DFT results

At the r²SCAN level, L21 Ni2CuSb shows a V/N of 13.0 Å^3/atom.
At the r²SCAN level, monoclinic ordered Hg0.4Mg0.6S0.2Te0.1Se0.7 (space group Pm, No. 6) shows a V/N of 27.4 Å^3/atom.
According to r²SCAN, tetragonal Al2Te3 (aluminum telluride) (space group I41md, No. 109) has a V/N of 35.9 Å^3/atom.
According to GGA-PBEsol, monoclinic SrZrPdTe3 (space group P21/m, No. 11) has a V/N of 26.8 Å^3/atom.
At the r²SCAN level, rhombohedral Pt2AuCu (space group R-3m, No. 166) shows a V/N of 15.0 Å^3/atom.
In the lab, PtSn4 (Ccce) shows a volume of 23.39 Å³/atom (diffraction). According to r²SCAN, tetragonal PtSn4 (space group P4/nbm, No. 125) has a V/N of 24.0 Å^3/atom.
At the r²SCAN level, hexagonal KPbBi (space group P63mc, No. 186) shows a V/N of 40.1 Å^3/atom.
According to LAK, hexagonal ordered Na0.75Li0.25BC (space group P-6m2, No. 187) has a V/N of 9.1 Å^3/atom.